Computed values

copper germanium sulfide in Cmc2₁, Sn_Ge, site fraction 1/6 by HSE06 -> calculated maximum gap around the Fermi energy 1.516 eV, calculated occupied-unoccupied gap 1.516 eV [measured: undoped Cu2GeS3 (Cc): band gap 1.59 eV (exciton photoluminescence)]
Ba3Cr2S6 in R-3c, Sr substituting for Ba, 1 in 12 by HISS (remark: not the ground state) -> calculated maximum gap around the Fermi energy 2.358 eV, calculated occupied-unoccupied gap 2.358 eV, total magnetic moment per cell 24 μ_B, max. atomic spin moment m_s 3.107 μ_B
KCN₆O₂ in P1̄ by PBEsol -> calculated maximum gap around the Fermi energy 2.837 eV, calculated occupied-unoccupied gap 2.837 eV
ordered In₀.₅Al₀.₅P₀.₂₅Sb₀.₇₅ in P4̄m2, As_P, site fraction 1/4 by DD-r²SCANH -> calculated maximum gap around the Fermi energy 1.010 eV, calculated occupied-unoccupied gap 1.010 eV
SrSbO2Cl in Cmcm, neutral Sb vacancy, 30-atom cell by LDA -> calculated maximum gap around the Fermi energy 2.596 eV, calculated occupied-unoccupied gap 0.000 eV
Fr₃Cu₃As₂ in R3̄m, Te_As, site fraction 1/8 by HSE06 -> calculated maximum gap around the Fermi energy 1.675 eV, calculated occupied-unoccupied gap 0.000 eV
InGaAlSb₃ in Cm by r²SCAN0 -> calculated maximum gap around the Fermi energy 1.932 eV, calculated occupied-unoccupied gap 1.932 eV
In2GaAlP4 in Pm, neutral Ga vacancy (site 1 of 2), 32-atom cell by HSE06 -> calculated maximum gap around the Fermi energy 1.621 eV, calculated occupied-unoccupied gap 0.000 eV [measured: undoped Al0.25Ga0.25In0.5P (alloy, F-43m): band gap 2.25 eV (disordered alloy, at direct-indirect crossover composition)]